Computed values

At the LDA level, TaSiC2 (Pm) ((001) in-plane biaxial strain of +1%) shows a calculated energy band gap of 0.00 eV.

At the GGA-PBE level, Ag7In3 (P3m1) (+0.8% uniaxial deformation along [0001]) shows a calculated energy band gap of 0.00 eV.

According to HSE06@PBE, BiSbSTe2 (Cm) has a calculated energy band gap of 0.41 eV.

At the RPBE level, a freestanding sheet of ZrSnSe4 (ΔL/L_0 = +4.8% along the in-plane direction orthogonal to a shortest lattice vector, other dimensions clamped) shows a calculated energy band gap of 0.00 eV.

According to HSE06@PBE, Zn6S3SeTe2 (P3m1) ((0001) in-plane biaxial strain of +0.8%) has a calculated energy band gap of 1.27 eV.

According to HSE06@PBE, LiF (-0.8% uniaxial deformation along [001]) has a calculated energy band gap of 11.50 eV. Experiment gives unstrained LiF (Fm-3m) a band gap of 13.7 eV (single crystal, direct).

According to GW (G0W0 from PBE), Al2O3 (R-3) ((0001) in-plane biaxial strain of -1.5%) has a calculated energy band gap of 8.66 eV. As measured, unstrained Al2O3 (phase not stated) has a band gap of 8.8 eV (direct).

At the HSE06@PBE level, In2AlP3 (P3m1) shows a calculated energy band gap of 1.97 eV.

At the r²SCAN+rVV10 level, FeTaSe4 (P-6m2) (spins ferromagnetic) shows a calculated energy band gap of 0.00 eV.

At the GGA-PBEsol level, orthorhombic InS shows a calculated energy band gap of 0.83 eV. Experiment gives InS (Pnnm) a band gap of 2.11 eV (orthorhombic, single crystal, 10 K, optical absorption).

At the LDA+U level, a freestanding sheet of VCl3 (remark: not the ground state; doubtful: the run may have ended in a false, metastable or unconverged electronic or spin state) shows a calculated energy band gap of 0.00 eV.

At the optB88-vdW level, InGaNSb (Pmm2) shows a calculated energy band gap of 0.00 eV.

According to r²SCAN+SOC, ordered In0.5Al0.5P0.5As0.5 (P-4m2) has a calculated energy band gap of 1.24 eV.

According to r²SCAN+D3(BJ), AlBNSb (P-6m2) has a calculated energy band gap of 0.15 eV.

According to GFN1-xTB (tight binding), 2H-SiC (P6_3mc) ((10-10) in-plane biaxial strain of +1.5%) has a calculated energy band gap of 2.60 eV. In experiments on unstrained SiC (2H, P63mc), the band gap is 3.3 eV (indirect).

According to HSE, Cs4PdNiSb4 (C2/m) has a calculated energy band gap of 1.21 eV.